Simulation summary

LDA predicts that InAl$_{2}$N$_{3}$ (P3m1) (at p = 4.5 GPa) has an average volume per atom of 11.5 Å³/atom.
SevenNet-0 (machine-learned potential) predicts that scandium dioxide (C2/m) has an average volume per atom of 10.9 Å³/atom.
r2SCAN predicts that Pb$_{4}$SeTe$_{3}$ (Pmmm) has an average volume per atom of 33.6 Å³/atom.
rVV10 gives LaRhAs (I4$_{1}$md) (biaxial ε$_{∥}$ = -1.5%, (001) plane) an average volume per atom of 22.6 Å³/atom. Experiment gives unstrained LaRhAs (I41md) a volume of 21.84 Å³/atom (diffraction).
HISS+SOC gives RaCd$_{2}$Sb$_{2}$ (P$\bar{3}$m1) (at p = 4 GPa) an average volume per atom of 31.0 Å³/atom.
TM predicts that LaGaSeS (Pm) has an average volume per atom of 23.3 Å³/atom.
SG4 predicts that Cd$_{3}$Zn$_{2}$Al (Cmmm) has an average volume per atom of 18.7 Å³/atom.
BLYP predicts that NaRuF6 (R-3) has an average volume per atom of 14.4 Å³/atom.
optPBE-vdW predicts that W$_{2}$O$_{2}$Cl$_{3}$F$_{3}$ (Pm) has an average volume per atom of 20.6 Å³/atom.
SevenNet-l3i5 (machine-learned potential) predicts that ZrIrLiAl (F-43m) has an average volume per atom of 16.0 Å³/atom.
PET-MAD-S 1.6 (machine-learned potential) gives Na$_{2}$KAt$_{3}$ (P$\bar{3}$m1) an average volume per atom of 41.5 Å³/atom.
r2SCAN gives Ba$_{2}$CdAs$_{2}$ (Cmc2$_{1}$) an average volume per atom of 32.9 Å³/atom. Measurements on it find a volume of 32.18 Å³/atom (150 K, diffraction).
r2SCAN predicts that Ir$_{2}$PtRhAl$_{2}$ (P4mm) has an average volume per atom of 13.9 Å³/atom.
SCAN0 gives YSH (P63/mmc) an average volume per atom of 15.0 Å³/atom.
optB88-vdW gives NaLiCu$_{2}$S$_{2}$ (Imm2) an average volume per atom of 17.1 Å³/atom.
PBEsol gives BeCu$_{2}$SiSe$_{4}$ (I$\bar{4}$2m) an average volume per atom of 19.3 Å³/atom.